Computed values

| compound | space group | system | functional | computed min. direct gap [eV] | measured |
|---|---|---|---|---|---|
| rhombohedral ZnSnCl₆ | R3̄ | - | hybrid DFT (HSE06) | 3.152 | - |
| orthorhombic FrLiZnTeSe | C222₁ | - | DFT (r2SCAN) | 2.060 | - |
| gamma-TaNO | - | uniaxial [001] strain of -3% | hybrid DFT (HSE06) | 3.619 | unstrained TaNO (C2/m): smallest direct gap = 2.59 eV (powder, optical) |
| monoclinic SnGe₅S₂Te₄ | Cm | - | DFT (r2SCAN) | 0.606 | - |